Simulation summary

At the DFT-PBE level, 3R-MoS₂ (-3% biaxial strain in (0001), no Poisson relaxation) shows a calculated band gap of 0.76 eV.

According to DFT-PBEsol, AgIn (space group P-6m2) (+2% biaxial strain in the (11-20) plane) has a calculated band gap of 0.00 eV.

At the DFT-r2SCAN level, KLaRu₂Se₆ (space group P4/mmm, No. 123) shows a calculated band gap of 0.00 eV.

According to DFT-PBEsol, MgZnSSe (space group P3m1) has a calculated band gap of 1.53 eV.

According to DFT (LDA), calcite CaCO₃ (space group R-3c, No. 167) has a calculated band gap of 4.90 eV.

Measurements on PbS (Fm-3m) find a band gap of 0.41 eV (direct). At the LDA+SOC level, galena (PbS) (remark: doubtful: the gap is so narrow that the bands may be crossed or inverted) shows a calculated band gap of 0.05 eV.

According to HSE06@PBE, ordered Hf₀.₅Zr₀.₅Se₂ (space group Pc, No. 7) (biaxially strained by +2% in the (010) plane) has a calculated band gap of 1.69 eV.

Measurements on unstrained Cu2O (Pn-3m) find a band gap of 2.2 eV (0 K). At the HSEsol level, Cu₂O (space group Pn-3m, No. 224) (biaxially strained by +2.4% in the (001) plane) shows a calculated band gap of 1.90 eV.

According to DFT-PBEsol, SnC (space group P6₃mc, No. 186) (ε = -2.4% along [1-100], all other strain components zero) has a calculated band gap of 0.89 eV.

Experiment gives MoSeS (P3m1) an optical gap of 1.68 eV (film, 1 layer, photoluminescence). According to PBE+D3(BJ), MoSeS (space group C2/m) (+2% biaxial strain in the (100) plane) has a calculated band gap of 0.71 eV.

At the DFT-PBE level, W₄MoCAs₄ (space group P3m1, No. 156) (biaxially strained by -0.75% in the (11-20) plane) shows a calculated band gap of 0.00 eV.

In experiments on BaTiO3 (perovskite), the band gap is 3.2 eV (approximate, undoped). According to DFT-HSE06, BaTiO₃ (space group Amm2, No. 38) (biaxially strained by +1% in the (001) plane) has a calculated band gap of 3.88 eV.

At the DFT-HSE06 level, TiAsCl (space group P3m1) (+1% biaxial strain in the (0001) plane) shows a calculated band gap of 1.37 eV.

At the PBE0@PBE level, BaCaZr2O6 (space group P4/mmm) (on the lattice of BaSrZr2O6) shows a calculated band gap of 5.76 eV.

At the LDA (VWN) level, Cu₂ScGaO₄ (space group P-3m1, No. 164) shows a calculated band gap of 1.07 eV.

At the DFT-HSE06 level, Ge₃C₅ (space group P-43m, No. 215) shows a calculated band gap of 2.06 eV.